With r²SCAN, we obtain for substitutional gallium on the germanium site (Ga_Ge) in Sc2V2GeSi (space group P4mm, tetragonal) (1 out of 4) a N(E) within ~0.4 eV of EF of 0.656 states/eV per atom, a near-EF spin polarization of 15.44 %, a net spin magnetisation per cell of 4.067 μ_B and a maximum local spin moment of 0.247 μ_B.

With HSE06, we obtain for substitutional arsenic on the aluminum site (As_Al) (next to 1 N) in Al8C3N4 (space group R-3m, rhombohedral) (1 out of 24) a N(E) within ~0.4 eV of EF of 0.105 states/eV per atom.

Calculations on the (0001) surface plane of Fe3As (space group P63/mmc, hexagonal) (film thickness 10.5 Å) with r²SCAN yield a surface formation energy of 1.4 J/m^2.

Calculations on Ga2AlNAs2 (space group P3m1, trigonal) with HSE06 yield a N(E) within ~0.4 eV of EF of 0.055 states/eV per atom, a polycrystalline shear modulus in the Voigt-Reuss-Hill approximation of 36.74 GPa, a modulus of elasticity (Hill average) of 96.74 GPa, a C11 of 125.1 GPa, a C12 of 75.58 GPa and a C13 of 48.24 GPa.

In experiments on undoped Mg3N2 (Ia-3), the band gap is 2.8 eV. With HSE06, we obtain for substitutional tungsten on the magnesium site (W_Mg) in Mg3N2 (space group Ia-3, cubic) (1 out of 24) a calculated largest energy gap near the Fermi level of 1.619 eV, a calculated HOMO-LUMO energy gap ΔEHL of 0.431 eV and a net spin magnetisation per cell of 2 μ_B.

With HSE06, we obtain for the (001) surface plane of InAlSe2 (space group C2/c, monoclinic) (film thickness 22.1 Å) an electron affinity (EA) of 3.9 eV.

Calculations on substitutional tin on the silicon site (Sn_Si) in Ti3SiN2 (space group P63/mmc, hexagonal) (1 out of 8) with HISS yield a N(E) within ~0.4 eV of EF of 0.276 states/eV per atom.

Calculations on the (010) surface plane of BeZnTe2 (space group Cm, monoclinic) (film thickness 10.3 Å) with MACE-MPA-0 (machine-learned potential) yield a surface formation energy of 0.3 J/m^2.

Calculations on D019 WIr3 with SOGGA yield a N(E) within ~0.4 eV of EF of 0.556 states/eV per atom.

With r²SCAN+D3(BJ), we obtain for an atomically thin sheet of W3Mo2S5Se5 (space group Cm, monoclinic) (2 ML) an average nearest-neighbor distance of 2.440 Å, a thickness excluding van der Waals radii of 9.829 Å and an average interlayer distance d of 6.402 Å.

Calculations on a neutral selenium vacancy (V_Se) (site 2 of 4) in Mg2PbSnSe4 (space group Pmm2, orthorhombic) (pure-element reservoirs, 32-atom supercell) with r²SCAN+SOC (remark: doubtful: it includes the strain energy of another functional's geometry) yield an energy of formation of 2.5 eV.

Calculations on the (110) surface plane of MgSc2Ir (space group P4/mmm, tetragonal) (film thickness 13.2 Å) with HSE06 yield a N(E) within ~0.2 eV of EF of 0.479 states/eV per atom.

With r²SCAN, we obtain for TaGaOCl4 (space group C2) a directional harmonic mean hole mass ⟨1/mh*⟩⁻¹ of 0.799 m_0.

Calculations on Zn8SeTe7 (space group Pmm2, orthorhombic) with r²SCAN yield an onset energy of strong light absorption (abs. coeff. 10/μm) of 2.829 eV, a 589 nm reflectivity of 26.78 % and an index of refraction at 589 nm of 3.139.

Calculations on a neutral platinum vacancy (V_Pt) (site 1 of 3) in MnPt7 (space group I4/mmm, tetragonal) (32 atoms per supercell) with PBEsol (remark: doubtful) yield a net spin magnetisation per cell of 0.229 μ_B.

Calculations on a neutral gold vacancy (V_Au) in BaCaMgAu2 (space group I-4m2, tetragonal) (pure-element reservoirs, 25-atom supercell) with r²SCAN+SOC (remark: doubtful: it includes the strain energy of another functional's geometry) yield an energy of formation of 1.8 eV.